Computed values

| crystal | symmetry | case | theory | atomic volume [Å3/atom] | expt. |
|---|---|---|---|---|---|
| B2 PtMn | - | at a pressure of 10 GPa | MACE-MPA-0 (machine-learned potential) | 14.5 | PtMn (P4/mmm) at ambient pressure: volume 14.66 Å³/atom (diffraction) |
| ordered AlAs0.5Sb0.5 | P-4m2 | - | r²SCAN | 26.1 | - |
| HfMoO5 | C2 | at a pressure of 4 GPa | GGA-PBE | 12.1 | - |
| KNaO | F-43m | at a pressure of 15 GPa | r²SCAN | 14.4 | - |
| Hf2WC3 | I4/mmm | - | WC | 11.5 | - |
| wolframite-type ScTaO4 | P2/c | [100] axis strained uniaxially by -0.5% | PET-OMat-S (machine-learned potential) | 11.9 | - |
| ordered Cd0.5Zn0.5S | R3m | - | PET-MAD-S 1.6+D3(BJ) (machine-learned potential) | 22.0 | - |
| ordered PbZr0.5Hf0.5O3 | P4/mmm | - | MACE-MPA-0 (machine-learned potential) | 14.6 | - |
| NbRu3O8 | Cmmm | - | GFN1-xTB (tight binding) | 10.7 | - |
| ordered Hf0.125Ti0.875Si | Pm | [100] axis strained uniaxially by -1.6% | GGA-PBE | 15.1 | - |
| rocksalt HfN | - | - | GGA-PBEsol | 11.5 | volume 11.53 Å³/atom (diffraction) |
| Ga3AsSb2 | P3m1 | (0001) biaxial strain, ε = +3% | CHGNet 0.3.0 (machine-learned potential) | 28.4 | - |
| ordered V3Ge0.5Si0.5 | Pm-3 | - | SevenNet-0 (machine-learned potential) | 13.3 | - |
| HfZrC2 | R-3m | - | GGA-PBEsol | 12.5 | - |
| TiO2-II | - | (010) biaxial strain, ε = +0.5% | GFN1-xTB (tight binding) | 9.2 | unstrained TiO2 (P42/mnm): volume 10.39 Å³/atom (300 K, diffraction) |
| cubic SrTiO3 | Pm-3m | [001] axis strained uniaxially by -1% | GGA-PBEsol | 11.8 | unstrained SrTiO3 (Pm-3m): volume 11.85 Å³/atom (diffraction) |